First-principles data

We ran DFT-r2SCAN on umangite (Cu₃Se₂) and found that its V/N is 17.3 Å^3/atom. In the lab, it shows a volume of 17.54 Å³/atom (diffraction).
We ran DFT-r2SCAN on Ag3Au2Sn in R32 and found that its V/N is 18.3 Å^3/atom.
We ran DFT-r2SCAN on scandium nitride (Sc₂N) in R-3m, No. 166 and found that its V/N is 16.0 Å^3/atom.
We ran r²SCAN+rVV10 on barium palladium sulfide (BaPd₂S₄) in P2₁/m, No. 11 and found that its V/N is 22.0 Å^3/atom.
When calcium hafnium oxide (CaHf₃O) in Cmcm, No. 63 is calculated with DFT-r2SCAN, the V/N is 19.8 Å^3/atom.
When Zr2Cu2Zn15 in R-3m is calculated with DFT-r2SCAN, the V/N is 14.4 Å^3/atom.
When magnesium zirconium nitride (MgZr₂N) in R-3m, No. 166 is calculated with DFT-r2SCAN, the V/N is 18.0 Å^3/atom.
When Ni2PdSe2 in I4/mmm is calculated with DFT-r2SCAN, the V/N is 15.7 Å^3/atom.
We ran r²SCAN+rVV10 on Cd₅Te₄S in R3m, No. 160 and found that its V/N is 32.6 Å^3/atom.
We ran DFT-r2SCAN on Bi₄O₄Se₃ in Cm, No. 8 and found that its V/N is 19.9 Å^3/atom.
When rock-salt LaSe in Fm-3m, No. 225 is calculated with DFT-r2SCAN, the V/N is 28.5 Å^3/atom. In the lab, LaSe (Fm-3m) shows a volume of 27.65 Å³/atom (diffraction).
When magnesium cadmium selenide (MgCd₄Se₅) in P3m1, No. 156 is calculated with DFT-HSE06, the V/N is 28.5 Å^3/atom.
When rubidium hafnium oxide (Rb₄HfO₄) in P2₁/c, No. 14 is calculated with DFT-r2SCAN, the V/N is 22.8 Å^3/atom.
We ran DFT-r2SCAN on Tl₂GeSe₃ in P-1, No. 2 and found that its V/N is 30.5 Å^3/atom.
We ran r²SCAN+rVV10 on D03 NdMg₃ and found that its V/N is 25.1 Å^3/atom. Measurements on it find a volume of 25.23 Å³/atom (diffraction).
We ran r²SCAN+U on Nd4Cu2O7 in C2/m and found that its V/N is 14.8 Å^3/atom.
When Ag₄Te₅S in Pmmn, No. 59 is calculated with DFT-r2SCAN, the V/N is 28.0 Å^3/atom.
When iridium silicide (Ir₃Si) in I4/mcm, No. 140 is calculated with DFT-r2SCAN, the V/N is 13.7 Å^3/atom.
We ran r²SCAN+rVV10 on indium aluminum antimonide (In₇AlSb₈) in F-43m, No. 216 and found that its V/N is 33.9 Å^3/atom.
We ran r²SCAN0 on lutetium molybdenum oxide (LuMoO₄) in C2/c, No. 15 and found that its V/N is 11.6 Å^3/atom.
When Sr3In4Pb in Cmcm is calculated with DFT-r2SCAN, the V/N is 31.6 Å^3/atom.
We ran HSEsol on Ge₃Te₄ in C2/m, No. 12 and found that its V/N is 30.0 Å^3/atom.
We ran DFT-r2SCAN on SrPd₂Cd₉ intermetallic in I4₁/amd, No. 141 and found that its V/N is 21.6 Å^3/atom.
When La2SbO in P4/nmm is calculated with DFT-r2SCAN, the V/N is 26.0 Å^3/atom.